First-principles data

According to vdW-DF2, beta-lithium gallate has an elastic constant C33 of 158 GPa, an elastic constant C44 of 47.9 GPa and an elastic constant C66 of 50.7 GPa.

According to HSEsol, BaIn2La2Se7 (space group Pbam, No. 55) has a calculated band gap of 1.46 eV.

According to GGA-PBE, CaMn2O4 marokite (remark: in its own antiferromagnetic order) has a magnetic moment of 0.00 μB/atom.

At the GGA-PBE level, Ni2SiO4 (space group Fd-3m) shows a formation energy of -1.50 eV/atom. Experiment gives Ni2SiO4 (Fd-3m) a formation enthalpy of -328 kcal/mol (spinel, 298 K).

According to r²SCAN, ytterbium dialuminide (space group Fd-3m, No. 227) has a lattice constant a of 7.816 Å. When it is measured, a = 7.88 Å (MgCu2 type (C15)).

At the rVV10 level, Nd3Ga3Ge2O10S3 (space group P-62c) shows a formation energy of -2.23 eV/atom.

At the r2SCANh level, NaCl-type neodymium nitride (remark: 4f levels left out) shows a calculated least direct gap of 0.72 eV.

At the vdW-DF2 level, jadarite B3HLiNaO8Si shows a calculated band gap of 5.05 eV.

According to revPBE, ScCl3 (space group R-3) (remark: it relaxed far from the starting structure) has a calculated band gap of 3.95 eV.

According to r2SCANh, chalcopyrite silver aluminum selenide (on the r2SCAN structure) has a calculated least direct gap of 2.38 eV. Measurements on it find a band gap of 2.55 eV (chalcopyrite).

According to revPBE, gold(III) chloride (space group P21/c, No. 14) (remark: it relaxed far from the starting structure) has a lattice constant a of 8.439 Å, a lattice constant b of 12.941 Å, a lattice constant c of 8.786 Å and a cell angle β of 118.30 degrees. In experiments on AuCl3 (P21/c), a = 6.57, b = 11.04, c = 6.44 Å (X-ray cell quoted from Acta Cryst. 11, on the paper's own axes).

At the r2SCAN+rVV10 level, alpha-TeO2 (space group P41212) shows a formation energy of -1.12 eV/atom. Experiment gives it a formation enthalpy of -77.69 kcal/mol (298 K).

According to r2SCANh, CuK2NbS4 (space group Fddd, No. 70) has a lattice constant a of 5.554 Å, a lattice constant b of 13.196 Å and a lattice constant c of 23.191 Å. In experiments on it, a = 5.585, b = 13.132, c = 23.126 Å (diffraction, on the paper's own axes).

According to B3LYP, Cs2O12TeW3 (space group P63, No. 173) has a formation energy of -2.16 eV/atom.

According to BEEF-vdW, Ge3Mo5 (space group P63/mcm, No. 193) has a formation energy of 0.01 eV/atom.

According to AM05, zero-dimensional perovskite tetracesium lead hexabromide has a formation energy of -1.56 eV/atom.

According to HSEsol, gray antimony (Sb) has a volume of 29.9 Å³/atom. Measurements on it find a volume of 29.96 Å³/atom (4 K, diffraction).

At the AM05 level, antifluorite diberyllium boride shows an elastic constant C33 of 266 GPa, an elastic constant C44 of 135 GPa and an elastic constant C66 of 135 GPa.

At the HSE06, corrected for spin-orbit coupling level, Tl2Hg3Te4 (space group C2/c) shows a calculated band gap of 1.35 eV. Experiment gives it an optical gap of 0.9 eV (at an unstated temperature).

At the BEEF-vdW level, stannite copper zinc germanium selenide shows a formation energy of -0.36 eV/atom.

According to vdW-DF3-opt2, thallium tetrathiophosphate (space group Pnma, No. 62) has a volume of 26.6 Å³/atom. As measured, Tl3PS4 (Pnma) has a volume of 26.53 Å³/atom (diffraction).

According to RPA, dicopper antimonide (space group P4/nmm, No. 129) (on the r2SCAN structure) has a formation energy of -0.04 eV/atom. As measured, Cu2Sb (P4/nmm) has a formation enthalpy of -2.74 kcal/mol (298 K).

At the vdW-DF3-opt2 level, perovskite KNiF3 (space group Pm-3m) shows a lattice constant a of 4.000 Å. Experiment gives it a = 4.011 Å (cubic, single crystal, 295.6 K, X-ray Bond technique).

According to B3LYP, Au2V (space group Cmcm, No. 63) has a spin moment of V of 2.49 μB.